First-principles data

Cu₂GeS₃ (#36) by r2SCAN -> formation energy -0.4 eV per atom; vs measured: Cu2GeS3 (Cc): formation enthalpy -226 kJ/mol, or -0.39 eV/atom (298 K, EMF)
CdMgSe₂ (#156) by r²SCAN+rVV10 -> formation energy -1.1 eV per atom
lanarkite-type MoPb₂O₅ by r2SCAN -> formation energy -1.8 eV per atom; vs measured: formation enthalpy -1274 kJ/mol (298.15 K, solution calorimetry)
Ir₂NiF₉ (#150) by r²SCAN+U -> formation energy -1.7 eV per atom
perovskite CuRbF₃ (#140) by r2SCAN -> formation energy -2.4 eV per atom
Fe₂Si (#164) by r2SCAN -> formation energy -0.2 eV per atom; vs measured: Fe2Si (phase not stated): formation enthalpy -77.9 kJ/mol
Hf₂La₂O₇ (#36) by r2SCAN -> formation energy -3.8 eV per atom
Th₃P₄ (#220) by r2SCAN -> formation energy -1.6 eV per atom; vs measured: formation enthalpy -273 kcal/mol (single crystal, 298 K)
CoAgS₂ (#166) by r2SCAN -> formation energy -0.4 eV per atom
WN₂ (#181) by r2SCAN -> formation energy -0.3 eV per atom
PtP₂O₆ (#53) by r2SCAN -> formation energy -1.8 eV per atom
MgSr₂F₆ (#139) by r2SCAN -> formation energy -4.0 eV per atom
VCsOF₄ (#62) by r2SCAN -> formation energy -3.1 eV per atom
PbICl (#62) by r²SCAN+rVV10 -> formation energy -1.1 eV per atom
Cd₂HgTe₃ (#36) by r²SCAN+rVV10 -> formation energy -0.4 eV per atom
ZrCu₂Ba₂S₅ (#12) by r2SCAN -> formation energy -1.7 eV per atom
AlMg₂SbO₆ (#146) by r2SCAN -> formation energy -2.6 eV per atom
FeRbS₂ (#71) by r²SCAN+rVV10 -> formation energy -1.0 eV per atom
GeS (#44) by r²SCAN+rVV10 -> formation energy -0.2 eV per atom; vs measured: GeS (orthorhombic, Pnma): formation enthalpy -69 kJ/mol
NiSrLi₂H₆ (#12) by r2SCAN -> formation energy -0.4 eV per atom
Sr₃Ge₂P₄ (#14) by r²SCAN+rVV10 -> formation energy -1.0 eV per atom
RuMg₂LiH₇ (#194) by r2SCAN -> formation energy -0.4 eV per atom
CuSmBaS₃ (#63) by r2SCAN -> formation energy -2.0 eV per atom
leonardsenite (MgAlF₅·2H₂O) by r2SCAN -> formation energy -2.6 eV per atom
SrMn₂P₄O₁₄ (#2) by r²SCAN+U -> formation energy -2.6 eV per atom
Ba2CuO4 (I4/mmm) by r2SCAN -> formation energy -1.9 eV per atom
ZnYCsSe₃ (#63) by r²SCAN+rVV10 -> formation energy -1.7 eV per atom
RhHoSr₃O₆ (#167) by r2SCAN -> formation energy -2.8 eV per atom
ZnSO4 (F-43m) by r2SCAN -> formation energy -1.5 eV per atom; vs measured: ZnSO4 (Pnma): formation enthalpy -983 kJ/mol (298 K)
NiGd₆Te₂ (#189) by r²SCAN+rVV10 -> formation energy -0.8 eV per atom
ZnCa₂PN (#11) by r2SCAN -> formation energy -1.1 eV per atom
Tl₂(C₂H₂O₄)(C₂O₄) (#14) by r²SCAN+rVV10 -> formation energy -1.1 eV per atom